First-principles data

HSE06@PBE run on Ge2N2O(010) surface in Cmc2_1, 11.7 Å film finished: ionisation energy = 7.51 eV
PBEsol run on CdZnO2 in P3m1, (11-20) surface, 5.1 Å film finished: ionisation energy = 5.82 eV
PBE run on GeN4Si2(010) surface in P2_1/m, 6.0 Å film finished: ionisation energy = 6.15 eV
PBE+D3(BJ) run on BiI6Y in R3, free-standing 2D crystal, 1 layer finished: ionisation energy = 6.48 eV
PBEsol run on t-hafnium(IV) oxide(100) surface, 10.8 Å film finished: ionisation energy = 5.88 eV
r2SCAN run on AlGa5N6(10-10) surface in P31m, 4.8 Å film finished: ionisation energy = 5.79 eV
LDA run on Ga2TeSe in P63mc, sheet, 2 layers (remark: doubtful) finished: ionisation energy = 4.96 eV
PBEsol run on germanium(II) sulfide, free-standing 2D crystal finished: ionisation energy = 5.16 eV
PBE run on N3Sc2Y(001) surface in Cmcm, 7.0 Å film finished: ionisation energy = 3.32 eV
HSE06+D3(BJ) run on aluminium arsenide, thin film exposing the (110) face, about 10 Å thick, with Sb for the outermost As finished: ionisation energy = 5.19 eV
r²SCAN+D3(BJ) run on BiSb3Se2Te4 in Cm, free-standing 2D crystal, 2 layers (remark: doubtful) finished: ionisation energy = 4.98 eV
PBE run on cubic double perovskite Ba2CaMoO6(110) surface, 11.8 Å film finished: ionisation energy = 4.91 eV
PBEsol run on ClHPb(11-20) surface in P6_3/mmc, 5.9 Å film finished: ionisation energy = 4.17 eV
LDA run on boron nitride in P-6m2, free-standing 2D crystal, 3 layers finished: ionisation energy = 6.03 eV
r2SCAN run on beta-gallium monoselenide in P6_3/mmc, free-standing 2D crystal, 3 layers finished: ionisation energy = 5.58 eV; vs lab value: GaSe (phase not stated): ionisation energy = 5.4 eV
PBEsol run on SnSi2Ge3 in Imm2, (010) surface, 18.2 Å film, hydrogen-capped finished: ionisation energy = 4.14 eV
r2SCAN run on alpha-lithium aluminium oxide(11-20) surface, 8.5 Å film finished: ionisation energy = 6.15 eV
rev-vdW-DF2 run on Si2CGe in P3m1, (11-20) surface, 3.5 Å film finished: ionisation energy = 4.85 eV
PBE run on vacancy-ordered double perovskite cesium chlorostannate(111) surface in Fm-3m, 6.2 Å film finished: ionisation energy = 6.84 eV
WC run on CuPt-ordered AlGaAs2 in R3m, (11-20) surface, 6.1 Å film finished: ionisation energy = 5.18 eV
PBE+D3(BJ) run on LaOS(110) surface in Cmce, 8.2 Å film finished: ionisation energy = 3.79 eV
rev-vdW-DF2 run on alpha-stannous selenide, free-standing 2D crystal, 2 layers finished: ionisation energy = 4.52 eV; vs lab value: SnSe (orthorhombic (GeS-type, Pnma)): ionisation energy = 4.92 eV ((100) face, XPS secondary cut-off)
HSE06@PBE run on ordered In0.5Ga0.5P0.5As0.5(11-20) surface in P3m1, 4.1 Å film finished: ionisation energy = 5.97 eV
r2SCAN run on ordered Ga0.5Al0.5N(11-20) surface in R3m, 9.4 Å film finished: ionisation energy = 5.83 eV
PBEsol run on Si in C2/m, (110) surface, 13.9 Å film, hydrogen-capped finished: ionisation energy = 4.66 eV
LAK run on Bi4Sb2S9, sheet finished: ionisation energy = 6.18 eV
HSE06@PBE run on zirconium(IV) oxide, thin film exposing the (100) face, about 10 Å thick, with S for the outermost O finished: ionisation energy = 7.18 eV
LDA run on ZrSSe in Cm, sheet, 1 layer (remark: doubtful) finished: ionisation energy = 6.31 eV
PBEsol run on wurtzite Si0.5Ge0.5(10-10) surface, 6.8 Å film, hydrogen-capped finished: ionisation energy = 4.53 eV
PBEsol run on CaZn2Sb2 in P-3m1, (11-20) surface, 6.6 Å film finished: ionisation energy = 4.04 eV
PBE run on α-aluminum(III) oxide(0001) surface in R-3c, 8.7 Å film finished: ionisation energy = 6.50 eV
r²SCAN+D3(BJ) run on BiTeI in P3m1, sheet, 3 layers (remark: doubtful) finished: ionisation energy = 4.90 eV